Computed values

crystal	space group	case	theory	remark	result	observed
C2MgSc2	P-6m2, #187	-0.5% biaxial strain parallel to (0001)	revTPSS	-	volume 16 Å3/atom	-
Ba2TiPbO6	Fm-3m	-	SevenNet-0 (machine-learned potential)	-	volume 15 Å3/atom	-
zinc-blende boron phosphide	F-43m, #216	-0.5% [111] uniaxial strain	HSEsol	-	computed direct gap E_g,dir 4.282 eV	BP (F-43m): smallest direct gap 4.25 eV (film, photo- and electroreflectance)
tetragonal Bi2Pd	-	-	optB88-vdW	-	C13 37.09 GPa; C33 58.82 GPa; C44 9.26 GPa; Poisson's ratio (Voigt–Reuss–Hill average) 0.383; polycrystalline longitudinal sound velocity 2.498 km s⁻¹; polycrystalline transverse sound velocity 1.090 km s⁻¹	-
CdSiTi2	I4/mmm, #139	-	PBE	-	D(E) averaged from about 0.4 eV below to about 0.4 eV above E_F 0.755 states/eV per atom	-
Pb2ZrTiO6	Pmm2	started as Pmm2	PBEsol	doubtful	harmonic mean of the directional hole effective masses 0.516 mₑ	-
Fe6PtNi	P-6m2	-	PBEsol	-	enthalpy of formation 0.0 eV per atom	-
HILi2O	Pnma, #62	-	PBEsol	-	volume 19 Å3/atom	volume 19.12 Å³/atom (diffraction)
calcite-type gallium borate	-	+1% biaxial strain parallel to (10-10)	r2SCAN	-	lattice constant c 14.34 Å; density 4.913 g/cm³; mean nearest-neighbour (NN) spacing 1.501 Å; shortest bond length from Ga to its first coordination sphere 1.991 Å; distance from gallium to the furthest atom in its first coordination sphere 2.018 Å; relative change in the (10-10) interplanar spacing -0.603 %	unstrained GaBO3 (R-3c): a = 4.571, c = 14.192 Å (single crystal, 293 K, single-crystal X-ray diffraction)
B2PrRu3	P6/mmm, #191	-1% biaxial strain parallel to (0001)	PBEsol	-	relative change in the (0001) interplanar spacing 0.752 %	-
GaGeV6	Pm-3, #200	-	PBEsol	-	net spin moment 0.2 μ_B/atom	-
hcp rhenium	-	-	PET-OMat-S (machine-learned potential)	without LO-TO splitting	maximum zone-center phonon frequency (no LO-TO splitting) 110 cm^-1	-
BaSrZr2O6	Fm-3m	-	PBEsol	-	unit cell dimension a 8.317 Å; density 5.811 g/cm³; mean nearest-neighbour (NN) spacing 2.252 Å; shortest bond length from Sr to its first coordination sphere 2.941 Å; distance from strontium to the furthest atom in its first coordination sphere 2.941 Å	-
boron trioxide	R-3c, #167	+1% biaxial strain parallel to (0001)	PBE0@PBE	-	computed VBM–CBM gap 7.3 eV	unstrained B2O3 (α, hexagonal, P3121): band gap 9.0 eV
FNbSe2	Amm2, #38	-	SevenNet-l3i5 (machine-learned potential)	-	enthalpy of formation -1.1 eV per atom	-
CuPt-ordered AsIn2P	R3m, #160	(0001) in-plane biaxial strain of +3%, no out-of-plane cell relaxation	PW91	doubtful: the gap is so narrow that the bands may be crossed or inverted	computed VBM–CBM gap 0.0 eV	-